Within HSE, BeCr2O4 (space group Pnma) is found to have a largest atomic magnetic moment of 2.48 Bohr magnetons, a spontaneous magnetization of 0.00 T and an energy of the lowest non-ferromagnetic order relative to the ferromagnetic state of -18 meV per magnetic atom. Experimentally, it has an ordered moment of 1.55 μB (for Cr, 4.2 K, Cr I site).
Within r2SCAN+U, Sr8Mn7VSe8O48 (space group P312, trigonal) (remark: the magnetic order is undecided) is found to have a largest atomic magnetic moment of 2.59 Bohr magnetons, a spontaneous magnetization of 0.10 T and an energy of the lowest non-ferromagnetic order relative to the ferromagnetic state of -5 meV per magnetic atom.
FeCo3Ga4 (space group Im-3m, cubic) was studied in r²SCAN, where its largest atomic magnetic moment equals 1.91 Bohr magnetons, its spontaneous magnetization equals 0.13 T and its unsigned degree of spin polarisation at EF equals 42 %.
Within r²SCAN, KCr3Ir2S8 (space group C2/m) (remark: the magnetic order is undecided) is found to have a largest atomic magnetic moment of 2.77 Bohr magnetons, a spontaneous magnetization of 0.40 T and an energy of the lowest non-ferromagnetic order relative to the ferromagnetic state of 0.0 meV per magnetic atom.
V5Mn4FeCu2 (space group Pmma, orthorhombic) was studied in r²SCAN (remark: the magnetic order is undecided), where its largest atomic magnetic moment equals 2.67 Bohr magnetons, its spontaneous magnetization equals 0.12 T and its unsigned degree of spin polarisation at EF equals 13 %.
La2Pd (space group C2/m, monoclinic) was studied in r²SCAN, where its largest atomic magnetic moment equals 0.11 Bohr magnetons, its spontaneous magnetization equals 0.08 T, its unsigned degree of spin polarisation at EF equals 17 % and its energy of the lowest non-ferromagnetic order relative to the ferromagnetic state equals 14 meV per magnetic atom.
CrCoAs (space group P-62m, hexagonal) was studied in r²SCAN, where its largest atomic magnetic moment equals 3.13 Bohr magnetons, its spontaneous magnetization equals 1.25 T, its unsigned degree of spin polarisation at EF equals 44 % and its energy of the lowest non-ferromagnetic order relative to the ferromagnetic state equals 33 meV per magnetic atom.
Within r²SCAN, KTi3Mo10S26 (space group P-6) (remark: the magnetic order is undecided) is found to have a largest atomic magnetic moment of 0.18 Bohr magnetons, a spontaneous magnetization of 0.01 T, an unsigned degree of spin polarisation at EF of 93 % and an energy of the lowest non-ferromagnetic order relative to the ferromagnetic state of 0.0 meV per magnetic atom.
Within r²SCAN, Sr12Bi11Cu12CmS36 (space group Pm, monoclinic) (remark: the magnetic order is undecided) is found to have a largest atomic magnetic moment of 6.66 Bohr magnetons, a spontaneous magnetization of 0.05 T and an energy of the lowest non-ferromagnetic order relative to the ferromagnetic state of 0.0 meV per magnetic atom.
MnCrZrO7 (space group P-3, trigonal) was studied in r2SCAN+U+rVV10 (remark: the magnetic order is undecided), where its largest atomic magnetic moment equals 2.61 Bohr magnetons, its spontaneous magnetization equals 0.28 T and its energy of the lowest non-ferromagnetic order relative to the ferromagnetic state equals 0.0 meV per magnetic atom.
Y26Ni4Co9PdSi13I25 (space group R3, rhombohedral) was studied in r²SCAN (remark: the magnetic order is undecided), where its largest atomic magnetic moment equals 0.83 Bohr magnetons, its spontaneous magnetization equals 0.03 T, its unsigned degree of spin polarisation at EF equals 56 % and its energy of the lowest non-ferromagnetic order relative to the ferromagnetic state equals 0.0 meV per magnetic atom.
Within r2SCAN+rVV10, Ta3MoS8 (space group P63/mmc) (remark: the magnetic order is undecided) is found to have a largest atomic magnetic moment of 0.23 Bohr magnetons, a spontaneous magnetization of 0.00 T and an unsigned degree of spin polarisation at EF of 0.00 %.
Within HSE, Mg4Zn2Ni3O9 (space group Fm-3m, cubic) (remark: the magnetic order is undecided) is found to have a largest atomic magnetic moment of 1.69 Bohr magnetons, a spontaneous magnetization of 0.05 T and an energy of the lowest non-ferromagnetic order relative to the ferromagnetic state of -53 meV per magnetic atom.
Within r2SCAN+rVV10, layered Li2MnO3 (space group C2/m, monoclinic) is found to have a largest atomic magnetic moment of 2.47 Bohr magnetons, a spontaneous magnetization of 0.00 T and an energy of the lowest non-ferromagnetic order relative to the ferromagnetic state of -1 meV per magnetic atom. As measured, it has an ordered moment of 2.296 μB (single crystal, for Mn, 10 K, single-crystal neutron diffraction).
Within r²SCAN, Sr5BiCuTi5O18 (space group P3, trigonal) (remark: the magnetic order is undecided) is found to have a largest atomic magnetic moment of 1.03 Bohr magnetons, a spontaneous magnetization of 0.06 T and an energy of the lowest non-ferromagnetic order relative to the ferromagnetic state of 0.0 meV per magnetic atom.
Ir3O6(O2) (space group P2_1/c, monoclinic) was studied in r²SCAN (remark: the magnetic order is undecided), where its largest atomic magnetic moment equals 0.08 Bohr magnetons, its spontaneous magnetization equals 0.01 T, its unsigned degree of spin polarisation at EF equals 1 % and its energy of the lowest non-ferromagnetic order relative to the ferromagnetic state equals 0.0 meV per magnetic atom.
Within r²SCAN, NiAl2O (space group P-4m2, tetragonal) is found to have a largest atomic magnetic moment of 0.08 Bohr magnetons, a spontaneous magnetization of 0.01 T, an unsigned degree of spin polarisation at EF of 26 % and an energy of the lowest non-ferromagnetic order relative to the ferromagnetic state of 4.8 meV per magnetic atom.
Nb4CoGa (space group Pm, monoclinic) was studied in r²SCAN, where its largest atomic magnetic moment equals 1.60 Bohr magnetons, its spontaneous magnetization equals 0.00 T and its unsigned degree of spin polarisation at EF equals 0.00 %.
UTi7N8 (space group Fm-3m, cubic) was studied in r²SCAN, where its largest atomic magnetic moment equals 0.35 Bohr magnetons, its spontaneous magnetization equals 0.10 T and its unsigned degree of spin polarisation at EF equals 14 %.
KCa4Co8GaGe7 (space group I4mm, tetragonal) was studied in r2SCAN+rVV10 (remark: the magnetic order is undecided), where its largest atomic magnetic moment equals 0.74 Bohr magnetons, its spontaneous magnetization equals 0.00 T, its unsigned degree of spin polarisation at EF equals 0.00 % and its energy of the lowest non-ferromagnetic order relative to the ferromagnetic state equals -2 meV per magnetic atom.
Within r²SCAN, Sr7In (space group Cmcm, orthorhombic) is found to have a largest atomic magnetic moment of 0.15 Bohr magnetons, a spontaneous magnetization of 0.05 T and an unsigned degree of spin polarisation at EF of 16 %.
Within r2SCAN+U, NiTi(BO3)2 (space group R-3, rhombohedral) is found to have a largest atomic magnetic moment of 1.73 Bohr magnetons, a spontaneous magnetization of 0.00 T and an energy of the lowest non-ferromagnetic order relative to the ferromagnetic state of -2 meV per magnetic atom.
La4Ti26N39 (space group P1, triclinic) was studied in r²SCAN, where its largest atomic magnetic moment equals 0.24 Bohr magnetons, its spontaneous magnetization equals 0.00 T and its energy of the lowest non-ferromagnetic order relative to the ferromagnetic state equals -1 meV per magnetic atom.
Within r2SCAN+U, Sr16PdCr7W8O48 (space group P-1, triclinic) is found to have a largest atomic magnetic moment of 2.39 Bohr magnetons, a spontaneous magnetization of 0.17 T and an energy of the lowest non-ferromagnetic order relative to the ferromagnetic state of -85 meV per magnetic atom.